First-principles data

At the B1WC level, LiAlSe2 in P-3m1 shows a computed min. direct gap of 3.469 eV. When LiAlSe2 (Pna21) is measured, the band gap is 3.6 eV (powder, optical band gap).
At the r2SCAN level, InGeTe₂ in R-3m (-0.5% uniaxial strain along [1-100]) shows a lowest zone-center optical phonon frequency (negative if imaginary) of 38.38 cm-1.
At the rVV10 level, W₄SeTe₇ in Cm (+1.6% uniaxial strain along [001]) shows a computed band gap E_g of 0.7 eV.
According to HSE06, Pt2Ge3S2Se3 in R3m (at 0.5 GPa) has a density of states within about 0.2 eV of the Fermi energy of 0.213 states/eV per atom.
According to r2SCAN, LaRuCuB₂ in I-4m2 has a formation enthalpy of -0.3 eV/atom.
At the PET-OMat-S (machine-learned potential) level, pyrite-type MgSe2 in Pa-3 shows a formation enthalpy of -0.8 eV/atom.
According to r2SCAN, SnAuAgIn in I-4m2 (remark: doubtful) has an average v_F of 10.02 10⁵ m/s.
According to HSE06, In₃Ga₂Al₂P₇ in I-4m2 (on the lattice of In3Ga2Al2As7) has a computed band gap E_g of 1.4 eV.
At the HSE06 level, CoPSe in Pmn21 (remark: doubtful) shows a computed min. direct gap of 1.748 eV.
At the rVV10 level, PtNiO₄ in C2/m shows a Hill-averaged shear modulus G_H of 48.55 GPa, an E_VRH of 121.9 GPa and a ν (Hill average) of 0.255.
At the G0W0+BSE level, h-BN in P6₃/mmc (+3.6% shear strain between [11-20] and [0001]) shows a lowest direct exciton binding energy of 0.729 eV, an excitation energy of the lowest-lying bright excitonic state of 5.710 eV and a n_BSE(589 nm) of 2.103. When unstrained BN (hexagonal, P63/mmc) is measured, the exciton binding energy is 130 meV, or 0.13 eV and the refractive index is 1.8.
According to PET-OMat-S+D3(BJ) (machine-learned potential), Te2PtS6 in C2/m has a formation enthalpy of -0.2 eV/atom.
According to PET-MAD-S 1.6 (machine-learned potential), V₄LiCuC₂ in P-6m2 (remark: without LO-TO splitting) has a highest optical phonon frequency at Γ of 724 cm-1.
At the r2SCAN level, La₃AsP in C2/m shows a computed band gap E_g of 0.0 eV.
At the PET-OMat-S (machine-learned potential) level, TiMo4Al3 in I4/mmm shows a formation enthalpy of -0.1 eV/atom.
According to MEAM (force field), rock-salt TiC in Fm-3m (+1.5% uniaxial strain along [001], other dimensions held) (remark: without LO-TO splitting) has a highest optical phonon frequency at Γ of 708 cm-1.